We ran DFT (r2SCAN) on Na4B5C5 (C2/m) and found that its volume is 10.2 Å³/atom.

We ran DFT (r2SCAN) on LaTiO2N (I212121) and found that its volume is 12.3 Å³/atom.

When RuPdAs6 (Pn-3) is calculated with DFT (r2SCAN), the volume is 19.5 Å³/atom.

When Ta2O3N (Pn-3m) is calculated with DFT-PBEsol, the volume is 10.1 Å³/atom.

When HfAs2S2 (R-3m) is calculated with r2SCAN+rVV10, the volume is 24.0 Å³/atom.

We ran DFT (r2SCAN) on MnHf2S4 (Fd-3m) and found that its volume is 20.6 Å³/atom.

When beta-zinc metaphosphate is calculated with hybrid DFT (HSE06), the volume is 13.8 Å³/atom. Measurements on it find a volume of 13.17 Å³/atom (293 K, diffraction).

When PtAuTe4 (P2/m) is calculated with r2SCAN+rVV10, the volume is 25.8 Å³/atom.